{"formula": "K2S3", "sg": "Cmc2_1", "xc": "PBEsol", "remark": "without LO-TO splitting", "highest optical phonon frequency at Γ [cm-1]": 449}
{"formula": "Cr4Mg", "sg": "I4/m", "xc": "OFR2", "volume per atom [Å^3/atom]": 12.2}
{"formula": "RbCuF6", "sg": "R-3", "xc": "r²SCAN+rVV10", "remark": "doubtful", "conduction-band effective mass [m0]": 4.79}
{"formula": "Cs2NaP", "sg": "P6_3/mmc", "xc": "vdW-DF3-opt2", "volume per atom [Å^3/atom]": 37.5}
{"formula": "Sc3CuO", "sg": "Cmcm", "case": "-1% uniaxial strain along [100]", "xc": "r2SCAN", "density of electronic states g(E) within roughly 0.2 eV on either side of the Fermi level [states/eV per atom]": 0.826, "energy difference ΔE with respect to the unstrained lattice [meV per atom]": 0.827, "uniaxial tensile stress (negative in compression) [GPa]": -1.571}
{"formula": "C6H6Br2N2O", "sg": "P-1", "xc": "r²SCAN+D3(BJ)", "volume per atom [Å^3/atom]": 11.8}
{"formula": "α-Ti", "xc": "PBEsol", "volume per atom [Å^3/atom]": 16.6, "experiment": "volume = 17.64 Å³/atom (diffraction)"}
{"formula": "PbGe14Si", "sg": "P3m1", "xc": "GFN1-xTB (tight binding)", "volume per atom [Å^3/atom]": 25.1}